First-principles data

Calculations on B2 CoAl with LDA (VWN) yield a density of electronic states g(E) within roughly 0.2 eV on either side of the Fermi level of 0.413 states/eV per atom.
With PBE, we obtain for InGaN2 (I-42d, tetragonal) a volume of 13.8 A^3/atom.
Calculations on GeSb2SeTe3 (Imm2, orthorhombic) with PBEsol yield a heat of formation of -0.05 eV/atom.
With PBEsol, we obtain for ZrSi5N8 (R-3m, rhombohedral) (remark: without LO-TO splitting) a maximum zone-center phonon frequency (no LO-TO splitting) of 926 cm^-1.
Calculations on PbB2VO6 (R-3, rhombohedral) with PBEsol yield a volume of 11.1 A^3/atom.
With MACE-MPA-0 (machine-learned potential), we obtain for WCoCuAl (Pmm2) (remark: doubtful: it relaxed to a cell whose proportions differ from the given one's by over 8%) a heat of formation of 0.01 eV/atom.
Experiment gives CdZn4S5 (alloy, F-43m) a band gap of 3.25 eV (film, 190 nm, optical absorption). With LDA, we obtain for CdZn4S5 (R3m) (+1.2% biaxial strain in the (0001) plane) a theoretical Eg^dir of 1.401 eV.
With LDA, we obtain for Hf2Ti2VN5 (I4/mmm) (remark: doubtful: the cells may be in different spin or electronic states, so their differences needn't come from the stated change) a density of electronic states g(E) within roughly 0.2 eV on either side of the Fermi level of 0.483 states/eV per atom.
With WC, we obtain for Sn4S7Se (R3m, rhombohedral) (remark: doubtful: it includes the strain energy of another functional's geometry) a heat of formation of -0.41 eV/atom.
With PBE+SOC, we obtain for Sn3Si (P-4m2, tetragonal) (-1.5% isotropic strain within the (100) plane) a volume of 31.9 A^3/atom.
With PBE, we obtain for SnSi2 (I4/mmm, tetragonal) a density of electronic states g(E) within roughly 0.2 eV on either side of the Fermi level of 0.475 states/eV per atom, a Fermi velocity averaged over the Fermi surface of 11.49 10⁵ m/s and a ΔE relative to I-4m2 of 244.1 meV atom⁻¹.
With PBEsol, we obtain for RePd9 (P-6m2, hexagonal) (at the lattice parameters of ReRu9) a density of electronic states g(E) within roughly 0.2 eV on either side of the Fermi level of 1.674 states/eV per atom.
With rigid-ion Morse (force field), we obtain for rutile SnO2 (uniaxial ε_[001] = -3%, ε⊥ = 0) an E(ε) − E(0) of 14.98 meV atom⁻¹ and a stress along the uniaxial loading direction (positive for tension) of -13.71 GPa.
With BLYP, we obtain for KLaNb2Se6 (P4/mmm, tetragonal) a density of electronic states g(E) within roughly 0.2 eV on either side of the Fermi level of 0.502 states/eV per atom.
With rev-vdW-DF2, we obtain for CrTaTe4 (P2/m, monoclinic) (uniaxial [010] strain of +2%) a maximum first-shell bond length around tantalum of 2.809 angstrom and an average lateral strain of -0.774 %.
With PBE, we obtain for LiMgPtSn (F-43m, cubic) an incompressibility of 89 GPa.